DFT results

According to DFT-PBEsol, the neutral $\mathrm{v_{O}}$ defect (next to 1 Ti) in macedonite (lead titanate) (calculated in a cell of 30 atoms) has an average outward relaxation of the first-neighbor shell around the defect of 0.389 angstrom and a largest displacement magnitude among host-lattice atoms of 0.509 angstrom.
According to DFT-PBEsol, Li$_{3}$Ag (P6$_{3}$/mmc, No. 194) has a lattice constant a of 5.706 angstrom and a lattice parameter c of 4.635 angstrom.
At the DFT-PBE level, HfZrMo2S8 (Pm) (remark: doubtful: it includes the strain energy of another functional's geometry) shows an enthalpy of mixing ΔH$_{mix}$ from the R3m end members ZrMoS$_{4}$ and HfMoS$_{4}$ of 0.065 meV per atom.
At the PBE+D3(BJ) level, BaZrTe$_{6}$ (Amm2, No. 38) shows a lattice constant a of 4.310 angstrom, a lattice parameter b of 4.330 angstrom, a lattice parameter c of 26.09 angstrom, a calculated density of 6.779 g/cc, a mean nearest-neighbour (NN) spacing of 3.088 angstrom and an average layer spacing d$_{avg}$ of 13.05 angstrom.
According to DFT-PBEsol, HgMg4Te5 (I-4) has a V/N of 33.6 Å3/atom.
According to HSE06@PBE, SnSi$_{7}$ (C2/m, No. 12) has a theoretical band gap of 0.78 eV.
At the PW91 level, the $\mathrm{B_{C}}$ defect in Zr$_{2}$CSn MAX phase (site fraction 1/8) shows an electronic DOS in a window of about ±0.4 eV centered on the Fermi energy of 0.384 states/eV per atom.
According to DFT-PBEsol, Ca$_{4}$Te$_{3}$Se (Pm-3m, No. 221) has an E$_{f}$ of -1.72 eV atom⁻¹.
At the DFT-PBE level, the (001) surface of rock-salt potassium chloride (9.4-Å-thick slab) shows an IP of 6.15 eV. Experiment gives KCl (Fm-3m) an ionisation energy of 8.72 eV (photoelectric threshold).
According to DFT (LDA), the (100) surface of Ga$_{3}$PAsSb (Imm2, No. 44) (8.1-Å-thick slab) has a surface energy of 0.75 J m-2.
At the DFT-PBE level, the (10-10) surface of delta′-NbN (P63/mmc) (5.2 Å film) shows an electronic DOS in a window of about ±0.2 eV centered on the Fermi energy of 0.792 states/eV per atom.
According to DFT-PBEsol, face-centered cubic yttrium has a V/N of 30.8 Å3/atom. In the lab, Y (P63/mmc) shows a volume of 33.01 Å³/atom (diffraction).
According to WC, the $\mathrm{Sb_{Cd}}$ defect in Mg$_{2}$CdZnTe$_{4}$ (P3m1, No. 156) (site fraction 1/4) (remark: doubtful: it includes the strain energy of another functional's geometry) has a substitution energy E$_{sub}$ of 2.23 eV.
According to PBE+D3(BJ), a free-standing 2D crystal of VPt$_{2}$Se$_{6}$ (C2/m, No. 12) (2-layer slab) has a theoretical band gap of 0.17 eV.
According to PET-MAD-S 1.6 (machine-learned potential), the (110) surface of Sc$_{2}$CN (P4/mmm, No. 123) (4.6-Å-thick slab) has a surface energy of 1.45 J m-2.
According to DFT (r2SCAN), the $\mathrm{C_{N}}$ defect (next to 2 Hf and 4 Ti) in HfTi$_{5}$N$_{6}$ (P-1, No. 2) (site fraction 1/12) has an electronic DOS in a window of about ±0.4 eV centered on the Fermi energy of 0.380 states/eV per atom.